Benchmark for cubic Li3Bi (Fm-3m)

Lattice constant a
- calculated, DFT-PBE: 6.715 Å
- calculated, DFT-PBEsol: 6.645 Å
- calculated, DFT-r2SCAN: 6.682 Å
- measured: 6.708 Å (powder, X-ray diffraction)
- measured: 6.706 Å (powder X-ray diffraction)
- measured: 6.722 Å (Fe3Si type)

Formation energy
- calculated, DFT-PBE: -0.545 eV/atom
- calculated, DFT-r2SCAN: -0.628 eV/atom
- calculated, MACE-MPA-0 (machine-learned potential): -0.542 eV/atom
- calculated, PBE+D3(BJ): -0.589 eV/atom
- calculated, r2SCAN+rVV10: -0.62 eV/atom
- calculated, PET-OMat-S (machine-learned potential): -0.529 eV/atom
- calculated, HSEsol: -0.647 eV/atom
- calculated, DFT-PBEsol: -0.57 eV/atom
- calculated, DFT-HSE06: -0.631 eV/atom
- calculated, PET-MAD-S 1.6 (machine-learned potential): -0.636 eV/atom
- measured: -55.5 kcal/mol, or -0.602 eV/atom (formation enthalpy, 298 K)
- measured: -232.3 kJ/mol, or -0.6019 eV/atom (formation enthalpy)

Density
- calculated, DFT-r2SCAN: 5.07 g/cm³
- calculated, DFT-PBEsol: 5.201 g/cm³
- calculated, DFT-HSE06: 5.16 g/cm³
- calculated, DFT-PBE: 5.02 g/cm³
- calculated, HSEsol: 5.24 g/cm³
- calculated, r2SCAN+rVV10: 5.13 g/cm³
- measured: 5.06 g/cm³ (Fm-3m)
- measured: 5.03 g/cm³ (X-ray density)
- measured: 4.98 g/cm³ (cubic)

Band gap
- calculated, rVV10: 0.40 eV
- calculated, DFT-HSE06: 0.81 eV
- calculated, r2SCAN0: 1.77 eV
- calculated, evGW@r2SCAN: 0.99 eV
- calculated, DFT-PBE: 0.38 eV
- calculated, DFT (LDA): 0.45 eV
- calculated, PW91: 0.40 eV
- calculated, PBE0: 1.23 eV
- calculated, GW (G₀W₀@PBEsol): 0.89 eV
- calculated, DFT-PBEsol: 0.40 eV
- calculated, SCAN: 0.42 eV
- calculated, GW (G₀W₀@LDA): 0.91 eV
- calculated, DFT-r2SCAN: 0.77 eV
- calculated, WC+SOC: 0.00 eV
- measured: 0.7 eV (thermal gap)